DFT results

Cs2MnBr4 (space group I4/mmm) was studied in r2SCAN meta-GGA (remark: not the ground state), where its hole mass (harmonic mean over directions) equals 0.553 m_e, its shear modulus (Hill average) equals 7.09 GPa, its Young's modulus (Hill average) equals 18.73 GPa, its elastic constant C11 equals 32.37 GPa, its elastic constant C12 equals 9.37 GPa and its elastic constant C13 equals 10.37 GPa.
Zn4CdO5 (space group I4/mmm, no. 139) was studied in HSE06 hybrid DFT, where its computed smallest direct gap equals 3.096 eV.
Within r2SCAN+D3(BJ), CH7N7O4 (space group Pc, no. 7) (+3.6% biaxial strain in the (001) plane) (remark: doubtful) is found to have a hole mass (harmonic mean over directions) of 5.173 m_e.
ZrHfCa3O7 (space group I4mm, no. 107) was studied in DFT (PBEsol), where its volume equals 14 Å³ per atom.
Within PET-OMat-S (machine-learned potential), Ta6W (space group I4/mmm, no. 139) is found to have a shear modulus (Hill average) of 40.43 GPa, a Young's modulus (Hill average) of 113.5 GPa, an elastic constant C11 of 250.2 GPa, an elastic constant C12 of 174.7 GPa, an elastic constant C13 of 166.7 GPa and an elastic constant C33 of 243.8 GPa.
C10H8N2 (space group P21/c) (at 4.5 GPa) was studied in r2SCANh, where its computed band gap equals 3.7 eV.
Within GFN1-xTB (tight binding), HgPb4SeTe4 (space group I4/mmm, no. 139) (remark: without LO-TO splitting) is found to have a top optical phonon of 180 cm⁻¹.
Cd3Mg5Te8 (space group R3m) was studied in HSE06 hybrid DFT, where its computed band gap equals 2.2 eV.
HfAu2BaSe4 (space group I222, no. 23) was studied in M06, where its computed band gap equals 2.1 eV.
Al5As4Bi (space group I-4, no. 82) was studied in HSE06 hybrid DFT, where its density equals 4.382 g/cm³, its mean distance to the nearest neighbour equals 2.486 Å, its lattice constant a equals 9.169 Å, its lattice constant c equals 5.802 Å and its mean distance from the Bi site to its 4 nearest neighbours equals 2.688 Å.
Measurements on unstrained AlFe3 (Fm-3m) find a density of 6.7 g/cm³. Within DFT (PBEsol), AlFe3 (space group Fm-3m, no. 225) (+0.75% uniaxial strain along [110]) is found to have a density of 7.098 g/cm³, a mean distance to the nearest neighbour of 2.450 Å, a shortest distance from Al to its first shell of neighbours of 2.450 Å, a longest distance from Al to its first shell of neighbours of 2.458 Å and a mean transverse strain of -0.229 %.
Within DFT (PBEsol), RbCrS2O8 (space group P-3) (on the lattice of KCrS2O8) is found to have a largest spin moment on one atom of 2.764 μB, a magnetocrystalline anisotropy (positive for an easy axis) of 0.002 meV/atom, a magnetocrystalline anisotropy per volume (positive for an easy axis) of 0.022 MJ/m³ and an orbital moment of the most magnetic element of -0.038 μB.
Within MACE-MPA-0 (machine-learned potential), pyrite PdSe2 (+2% uniaxial strain along [010]) is found to have an energy relative to the unstrained cell of 1.183 meV/atom and a uniaxial stress, positive in tension of 0.844 GPa.
Bi3S3O2 (space group I4/mmm, no. 139) (at 4 GPa) was studied in evGW@r2SCAN, where its computed band gap equals 0.7 eV.
SnMo2ZrSe8 (space group P2/m, no. 10) (at 4 GPa) was studied in r2SCAN+rVV10, where its longest distance from Mo to its first shell of neighbours equals 2.575 Å and its change in volume equals -7.892 %.
Within r2SCAN meta-GGA, SnLu2O (space group P4/nmm, no. 129) (+4.5% uniaxial strain along [110]) is found to have a density of states within about 0.2 eV of the Fermi level of 0.120 states/eV per atom, an energy relative to the unstrained cell of 23.48 meV/atom and a uniaxial stress, positive in tension of 8.159 GPa.
Gd3AlO (space group P-4m2) (at 1.5 GPa) was studied in SevenNet-0 (machine-learned potential), where its volume equals 22 Å³ per atom.
AlLiSe2 (space group Pmm2, no. 25) was studied in HSE06 hybrid DFT, where its median energy of the optical transitions equals 7.477 eV and its energy relative to the I-42d order equals 22.31 meV/atom.
InBiS2 (space group R-3m) was studied in MACE-MPA-0 (machine-learned potential), where its elastic constant C44 equals 10.34 GPa and its Poisson's ratio (Hill average) equals 0.364.
Within optB88-vdW, Sn2Pb4S3Se3 (space group Cm, no. 8) is found to have a mean electron mass of 0.16 electron masses.
Within DFT-LDA, CdK2GeSe3S (space group Cmc2_1, no. 36) is found to have a computed band gap of 1.9 eV.
As measured, unstrained TaLaO4 (Cmc21) has a volume of 13.61 Å³/atom (diffraction). TaLaO4 (space group Cmc2_1, no. 36) (+1.5% uniaxial strain along [100]) was studied in DFT (PBEsol), where its volume equals 14 Å³ per atom.
AgCo2Zr2 (space group P4/mbm, no. 127) was studied in r2SCAN meta-GGA, where its computed band gap equals 0.0 eV.
Zn2Be2NaP3 (space group C2/m, no. 12) (R-3m order with 67% unlike pairs) was studied in HLE16, where its median energy of the optical transitions equals 4.993 eV.